Calculated properties

## bismuth sulfobromide (P3m1)
rVV10 results
calculated energy gap: 1.48 eV
measured: BiSBr (Pnma): band gap 1.95 eV (experimental value quoted from Springer Materials)

## Pb2TeCl2 (P-3m1)
r²SCAN results
average electron effective mass: 0.30 m_0

## CuAuF6 (R-3)
HISS results
volume: 15.4 A^3/atom

## InTaO4 (Cmmm), +4.5% biaxial strain in the (001) plane, other dimensions held
r²SCAN results
calculated energy gap: 2.65 eV

## Co5NbTi4 (P4/mmm)
GGA-PBEsol results
density of states within about 0.2 eV of the Fermi energy: 0.969 states/eV per atom
spin polarization near the Fermi level: 14.97 %
maximum atom-resolved spin moment: 0.815 μ_B

## HfLaMg6 (P4/mmm)
HISS results
calculated energy gap: 0.00 eV

## CuV (Pm-3m)
HSE06 results
density of states within about 0.2 eV of the Fermi energy: 0.373 states/eV per atom
mean Fermi speed: 2.438 10⁵ m/s

## Ba2SeH2 (I4/mmm)
LDA results
average electron effective mass: 0.44 m_0

## CaCdOSe (P63mc)
r²SCAN+rVV10 results
volume: 20.7 A^3/atom

## lithium zinc nitride (F-43m)
PET-OMat-S+D3(BJ) (machine-learned potential) results
orientation-averaged phonon thermal conductivity at 300 K: 17.16 W m⁻¹ K⁻¹
mean κ_lat of the monoisotopic crystal at T = 300 K: 20.77 W m⁻¹ K⁻¹

## cobalt digermanide (C2/m)
mBEEF results
calculated energy gap: 0.00 eV
measured: CoGe2 (phase not stated): band gap 0 eV (metallic, no gap)

## Pd3La4O8 (I4/mmm), under biaxial strain of -0.8% in the (001) plane
GGA-PBEsol results
volume: 14.1 A^3/atom

## Cd2SnO4 (Pbam), +2.4% biaxial strain in the (100) plane
GGA-PBEsol results
remark: without LO-TO splitting
top zone-centre optical mode: 583 cm-1

## SnTi2 (P63/mmc), (0001) plane strained biaxially by +3%, remaining dimensions unchanged
HSE12 results
minimum optical phonon frequency ω_min at the Γ point (imaginary modes negative): -123.0 cm-1

## Ga4PAs2Sb (P-42m)
r²SCAN results
unit-cell edge length a: 5.734 Å
c: 5.726 Å
ρ_calc: 5.128 g/cm³
average nearest-neighbor distance: 2.447 Å

## NaH2N (Pmmn)
r²SCAN+D4 results
average electronic part of the relative permittivity: 2.703
direction-averaged n(0): 1.644